DFT results

Crystal, Symmetry, System, Theory, Remark, Cell volume per atom [A^3/atom], measured
ordered Cd0.4Zn0.6Te, "I-4m2, tetragonal", -, r²SCAN, -, 31.1, -
Mo3NbSe8, "P-6m2, hexagonal", -, r²SCAN+D3(BJ), -, 20.7, -
Ru9O10, "P-1, triclinic", -, GGA-PBEsol, -, 10.8, -
SrNiMnGe2, "I-4m2, tetragonal", under biaxial strain of -1.5% in the (110) plane, GGA-PBEsol, -, 17.6, -
InAl5P2As4, "P3m1, trigonal", under 2 GPa pressure, PET-OMAD-S (machine-learned potential), -, 22.2, -
Cu3AuS2, "R32, rhombohedral", +4.5% uniaxial strain parallel to [0001], SevenNet-l3i5 (machine-learned potential), -, 20.1, -
C16H6F4N2O2, "P21/c, monoclinic", under 4 GPa pressure, HSE06+D3(BJ), doubtful: the cell isn't fully relaxed, 8.8, "C16H6F4N2O2 (P21/c) at ambient pressure: volume = 10.29 Å³/atom (100 K, diffraction)"
Al5N3As2, "C2, monoclinic", -, r²SCAN, -, 14.3, -
Ba4Zn2PNAs2, "Pm, monoclinic", -, GGA-PBEsol, -, 27.8, -
Na2ScInCl6, "R3, rhombohedral", R3 atomic arrangement with 25% mixed pairs, GGA-PBEsol, -, 25.6, -
LaYO2Te, "I4mm, tetragonal", under biaxial strain of -1.6% in the (001) plane, r²SCAN+rVV10, -, 20.1, -
Mn2Mo, "P63/mmc, hexagonal", -, SevenNet-0 (machine-learned potential), -, 12.4, -
TaNb2Si6, "I212121, orthorhombic", I212121 atomic arrangement with 67% mixed pairs, r²SCAN, -, 14.5, -
ordered YCo2Si0.5Ge0.5, "Amm2, orthorhombic", alternating spin-up and spin-down (010) planes, r²SCAN, -, 15.7, -
AgAlO2, P63/mmc, -, r²SCAN, -, 11.0, volume = 11.09 Å³/atom (diffraction)
Sc2SbS, "R-3m, rhombohedral", -, MACE-MPA-0 (machine-learned potential), -, 21.3, -
NbWAl2Rh2, "Imm2, orthorhombic", -, HSEsol, -, 14.4, -
Ta3Zr2CN4, P3m1, -, PET-OMat-S (machine-learned potential), -, 11.6, -
MnP-type MoAs, -, -0.75% uniaxial strain parallel to [010], r²SCAN+rVV10, -, 16.1, -
Hf2PtGe, "P21/m, monoclinic", under biaxial strain of +0.5% in the (001) plane, r²SCAN, -, 19.0, -
LaZnGeI, R-3m, -, HSE06+D3, -, 29.5, -
Hf3NbC3N, Amm2, -, GGA-PBEsol, -, 11.7, -
Rb2KCu3P2, "R-3m, rhombohedral", -, MACE-MPA-0 (machine-learned potential), -, 26.3, -
TiNi5Cu2, I4/mmm, -0.8% biaxial strain in the (001) plane, GAM, -, 11.7, -
Cu6Sn, "R-3m, rhombohedral", under biaxial strain of +0.75% in the (10-10) plane, SOGGA, -, 12.7, -
Zn2STe, I-42d, -, HSE, -, 24.1, -
GeAsSe, "Pnna, orthorhombic", -, PET-MAD-S 1.6+D3(BJ) (machine-learned potential), -, 25.7, volume = 24.94 Å³/atom (diffraction)
Sc4PtNi2Al, "R-3m, rhombohedral", -, GGA-PBEsol, -, 16.8, -
YGaPbSi, "P4/mmm, tetragonal", -, GGA-PBEsol, -, 21.5, -
ordered In0.25Al0.75As0.25Sb0.75, "R3m, rhombohedral", -, r²SCAN, -, 29.2, -
antiperovskite Ca3SnO, -, under biaxial strain of +1.5% in the (110) plane, WC, -, 22.4, unstrained Ca3SnO (Pm-3m): volume = 22.59 Å³/atom (diffraction)
Ba5Bi2O2, "P4/mmm, tetragonal", -, SevenNet-0 (machine-learned potential), -, 36.0, -